DFT results

1. TaMo2Ga2B4 (P4_2/mmc, no. 131): r2SCAN theoretical density 9.53 g cm⁻³, formation energy ΔE_cp relative to the most competing phases 34 meV/atom, cohesive energy of the solid 5.98 eV per atom, electronic density of states at the Fermi level N(E_F) 0.22 per eV per atom
2. Mg9Zn8Mn8O25 (I4/mmm, no. 139): r2SCAN bulk modulus B_0 172 GPa
3. (0001) ZnSi(BO3)2 surface (R-3, no. 148): r2SCAN surface energy σ 1.04 J/m²
4. Ba2ZrSe4 (P4_2/ncm, no. 138): r2SCAN theoretical density 5.08 g cm⁻³, formation energy ΔE_cp relative to the most competing phases 33 meV/atom, cohesive energy of the solid 4.89 eV per atom
5. W4NiIr3 (Amm2, no. 38): r2SCAN V/N 14.5 Å³ per atom
6. Sb2Se3 (Pnma): the study of doping limits (r²SCAN+rVV10, against HSE06's band edges) p-type doping limit above the VBM 0.09 eV, E_C − E_F at the n-type doping limit 0.33 eV
7. Zn2FeRu(P2O7)2 (P-1): HSE06 calculated smallest direct gap 2.82 eV
8. Sc2Zr7O2N8 (R-3m, no. 166): r2SCAN V/N 12.0 Å³ per atom
9. ScZrMnAl2Si (Cmc2_1, no. 36): r2SCAN average energy of a set of vacancies 1.84 eV
10. Ra5Sb4Te3 (C2/m, no. 12): r²SCAN+rVV10 V/N 44.1 Å³ per atom
11. (100) YCu8 surface (Immm, no. 71): r2SCAN surface energy σ 1.58 J/m²
12. ordered Cs0.25K0.75LuHfO4 (C2/m, no. 12): r2SCAN V/N 18.1 Å³ per atom
13. Al2TiTe4 (R3m, no. 160): rev-vdW-DF2 V/N 28.9 Å³ per atom
14. TaWAu (P4/mmm, no. 123): r2SCAN V/N 16.9 Å³ per atom
15. Li2FeAlO4 (C2221), neutral O vacancy: r²SCAN+U vacancy-induced change in total magnetic moment 2 μ_B
16. RuP4O11 (P-1, no. 2): HSE06 calculated smallest direct gap 3.70 eV, calculated electronic band gap E_g with SOC included 3.64 eV
17. ZrW2O8 (zirconium tungstate) (C2, no. 5): r²SCAN+rVV10 V/N 12.7 Å³ per atom [expt.: ZrW2O8 (P213): volume = 17.44 Å³/atom (diffraction)]
18. MoIn15Al16Sb32 (P-42m, no. 111): r²SCAN+rVV10 theoretical density 5.04 g cm⁻³, formation energy ΔE_cp relative to the most competing phases 50 meV/atom, cohesive energy of the solid 3.22 eV per atom
19. Cd5(SH)2S3Br2 (P21/m): HSE06+D3 V/N 23.9 Å³ per atom
20. sodalite-type tetracalcium trialuminate, O-site vacancy: r²SCAN, against HSE06's band edges E_C − E_D of the O vacancy 1.77 eV, trap depth of the deepest defect level, relative to the nearest band edge 1.77 eV
21. Ni4B3 (C2/c), (11-1) surface: the study of adsorption in HSE06+D4 (starting from r²SCAN's structures) H adsorption energy (HSE06+D4) -0.47 eV, CO adsorption energy (HSE06+D4) -1.75 eV, HSE06+D4 adsorption energy difference ΔE_H* − ΔE_CO* 1.28 eV
22. Co6InSnC2 (Fm-3m, no. 225): r2SCAN bulk modulus B_0 203 GPa
23. HfOsIrAl (F-43m): r2SCAN shear elastic modulus 136 GPa, modulus of elasticity in tension 345 GPa
24. Ge16IF31 (P1): r²SCAN+D4 net spin moment 0.00 μB/atom
25. Mn2Fe2NiBi4 (C2/m, no. 12): r2SCAN net spin moment 1.47 μB/atom
26. (01-1) LiCrF6 surface (P-1, no. 2): r²SCAN+U+rVV10 surface energy σ 0.18 J/m²
27. CdBeTe2 (I-42d, no. 122), Sb incorporated on the Te sublattice: the study of a defect (r²SCAN+rVV10, against HSE06's band edges, with one trapped carrier's self-interaction removed) energy of formation of the defect with the Fermi energy at the gap centre, in the growth limit that favours it 0.23 eV
28. Na3CrGe12Te16 (R3m): r2SCAN (remark: the magnetic order is undecided) maximum local moment m_max 3.18 μ_B, saturation magnetization 0.00 T, spin polarization ratio at the Fermi energy (absolute value) 0.00 %, ferromagnetic stabilization energy relative to the lowest competing magnetic order -1 meV per magnetic atom
29. SnNb2O6 (P3): HSE06 calculated band gap E_g 2.69 eV [expt.: SnNb2O6 (C2/c): optical gap = 2.3 eV (powder, diffuse reflectance)]
30. Ho3Ga5 (Cmcm): r²SCANh theoretical density 8.52 g cm⁻³, formation energy ΔE_cp relative to the most competing phases 29 meV/atom
31. CeY2Nb3O12 (C2/c, no. 15): r2SCAN heat of formation -3.43 eV per atom
32. (120) CdBe3Se4 surface (Pna2_1, no. 33): r²SCAN+rVV10 surface energy σ 0.56 J/m²